DFT results

Compound; Symmetry; System; Method; Remark; Result; measured
hexagonal La2AuZnSi2; P-6m2; (11-20)-oriented surface, 4.3 Å slab; r2SCAN; -; "average nearest-neighbor distance 2.648 Å; slab thickness between the outermost nuclei 2.361 Å; shortest interatomic distance d_min 2.392 Å"; -
MgAl2O4 spinel; Fd-3m; Hg substituting for Al, 1 in 16; LDA; -; "total magnetic moment per cell 0.998 μB; maximum site-projected spin moment 0.206 μB"; -
LuTaO4; P2/c; -; HSE06; -; "unit cell dimension a 5.021 Å; b lattice parameter 5.682 Å; cell length c 5.224 Å"; a = 5.237, b = 5.424, c = 5.058 Å (M'-type fergusonite, P2/a, ceramic, P2/a setting, powder XRD, on the paper's own axes)
Y2Pd4Sn; R-3m; (10-11) surface, 11.6 Å film; TM; -; electron work function 3.39 eV; -
Zr2Ni2GeSb; I-42d; (110) surface, 6.3 Å film; r2SCAN+rVV10; -; calculated band gap 0.00 eV; -
tetragonal Zr3Se2; I4/mmm; -; PBEsol; -; lowest optical-branch frequency at the BZ center (negative for an imaginary mode) 82.15 1/cm; -
Np2Ni2In; P4/mbm; (100) surface, 10.5 Å film; PBEsol; not the ground state; net spin moment 1.52 μ_B/atom; -
trigonal ordered Mg2Sn0.5Si0.5O4; P3m1; neutral oxygen vacancy (V_O) (site 3 of 4), 42-atom supercell; evGW@r2SCAN; -; "calculated largest gap near E_F 5.194 eV; calculated energy of the lowest unoccupied state relative to the highest occupied state 5.194 eV"; -
L10 CoNi; P4/mmm; (110) surface, 5.1 Å film; TM; -; net spin moment 1.29 μ_B/atom; -
tetragonal LaZnRhGe2; I-4m2; neutral carbon at an interstitial site (C_i), vs. pure elements, 25 atoms/cell; SG4; doubtful: it includes the strain energy of another functional's geometry; ΔE_f 2.65 eV; -
tetragonal Sc4IrBi2; I4/mcm; (101)-oriented surface, 12.3 Å slab; r2SCAN; -; electron work function 3.64 eV; -
ZrSnPtS6; Cm; sheet, 1 layer; r2SCAN+rVV10; -; electron affinity (EA) 5.20 eV; -